Simulation summary

| Formula | Symmetry | expt. | Functional | Volume [Å³/atom] |
|---|---|---|---|---|
| Re2P5 | P-1 | volume = 15.53 Å³/atom (diffraction) | r2SCAN | 15.7 |
| KLa4Te5 | Immm | - | r2SCAN+rVV10 | 34.8 |